DFT results

Calculations on BAs (P6_3/mmc) (biaxial ε∥ = +1%, (0001) plane) with rev-vdW-DF2 yield a mean atomic volume of 18.6 Å³/atom. Measurements on unstrained BAs (F-43m) find a volume of 13.63 Å³/atom (diffraction).
With rVV10, we obtain for WMoSTe3 (P3m1) (+2.4% uniaxial strain along [1-100]) a cell length a of 3.558 Å, a unit cell dimension c of 13.70 Å, a volumetric mass density of 7.794 g/cm³, a nearest-neighbor distance averaged over all atoms of 2.667 Å, a shortest bond length from Te to its first coordination sphere of 2.750 Å and a d_max from Te to its first coordination shell of 2.786 Å.
With PBE, we obtain for Hf3Cr2InGa5 (Pmmn) a heat of formation of -0.26 eV atom⁻¹.
With PBEsol, we obtain for YScN2 (P4/mmm) (uniaxially strained by -1.5% along [100]) a strain energy Es of 3.214 meV/atom and a uniaxial stress (tension positive) of -5.218 GPa.